Simulation summary

double perovskite WMnBa2O6 by PBEsol+U -> electronic dielectric constant 4.88, ε_0 − ε_∞ 30.0, refractive index 2.21, linear birefringence 0.000, below-gap reflectance 0.142, α_el 18.5 Å³ per formula unit
monoclinic RbH5P2O8 in C2/c, #15 by r2SCAN meta-GGA (remark: has imaginary modes) -> electronic dielectric constant 2.22, refractive index 1.49, linear birefringence 0.058, below-gap reflectance 0.039, α_el 12.9 Å³ per formula unit, wavenumber of the highest-lying longitudinal polar phonon 3102 cm-1
rhombohedral KZn2BO3Cl2 in R32, #155 by r2SCAN meta-GGA -> electronic dielectric constant 2.40, ε_0 − ε_∞ 2.58, refractive index 1.55, linear birefringence 0.003, below-gap reflectance 0.046, α_el 14.1 Å³ per formula unit
cubic Bi12SiO20 in I23, #197 by HSE06 hybrid DFT -> electronic dielectric constant 4.98, refractive index 2.23, linear birefringence 0.000, below-gap reflectance 0.145, α_el 74.4 Å³ per formula unit [expt.: electronic permittivity 5.7 (long-wavelength limit of the refractive index squared), refractive index 2.54 (single crystal, at 633 nm)]
orthorhombic Ti3Y2O9 in Pnma, #62 by r2SCAN meta-GGA (remark: has imaginary modes) -> electronic dielectric constant 5.69, refractive index 2.39, linear birefringence 0.031, below-gap reflectance 0.167, α_el 23.9 Å³ per formula unit, wavenumber of the highest-lying longitudinal polar phonon 862 cm-1
rhombohedral Ca3TeO6 in R-3, #148 by r2SCAN meta-GGA -> electronic dielectric constant 3.21, ε_0 − ε_∞ 5.37, refractive index 1.79, linear birefringence 0.022, below-gap reflectance 0.080, α_el 14.2 Å³ per formula unit
Y(BH4)3 in Fm-3c by HSE06 hybrid DFT -> electronic dielectric constant 2.64, refractive index 1.62, linear birefringence 0.000, below-gap reflectance 0.056, α_el 14.0 Å³ per formula unit
MgZn3Se4 in P-43m by r2SCAN meta-GGA -> electronic dielectric constant 5.78, ε_0 − ε_∞ 2.99, refractive index 2.40, linear birefringence 0.000, below-gap reflectance 0.170, α_el 27.7 Å³ per formula unit
monoclinic C6H6Li2O6 in C2/m, #12 by HSE06 hybrid DFT -> electronic dielectric constant 3.01, refractive index 1.74, linear birefringence 0.147, below-gap reflectance 0.072, α_el 16.7 Å³ per formula unit
Ag3(PO4)2 in P21/c by HSE06 hybrid DFT -> electronic dielectric constant 5.53, refractive index 2.35, linear birefringence 0.556, below-gap reflectance 0.163, α_el 24.5 Å³ per formula unit
monoclinic CaBa2As2 in P2_1/c, #14 by HSE06 hybrid DFT -> electronic dielectric constant 6.96, refractive index 2.64, linear birefringence 0.045, below-gap reflectance 0.203, α_el 27.9 Å³ per formula unit
Li3RuO4 in P2/c by r2SCAN and HSE06 -> electronic dielectric constant 4.75, ε_0 − ε_∞ 14.9, refractive index 2.18, linear birefringence 0.365, below-gap reflectance 0.138, α_el 9.41 Å³ per formula unit
monoclinic MnZnY2O6 in P2_1/c, #14 by r2SCAN+U and HSE06 -> electronic dielectric constant 4.95, ε_0 − ε_∞ 14.3, refractive index 2.23, linear birefringence 0.052, below-gap reflectance 0.144, α_el 14.9 Å³ per formula unit
orthorhombic NaB3H8 in Pmn2_1, #31 by HSE06 hybrid DFT -> electronic dielectric constant 2.69, refractive index 1.64, linear birefringence 0.067, below-gap reflectance 0.059, α_el 8.27 Å³ per formula unit
mullite-type Mn2YO5 by r2SCAN+U and HSE06 -> electronic dielectric constant 5.26, ε_0 − ε_∞ 8.24, refractive index 2.29, linear birefringence 0.304, below-gap reflectance 0.154, α_el 12.3 Å³ per formula unit
monoclinic ZnMg2N2 in C2/m, #12 by HSE06 hybrid DFT -> electronic dielectric constant 4.92, refractive index 2.22, linear birefringence 0.320, below-gap reflectance 0.143, α_el 8.97 Å³ per formula unit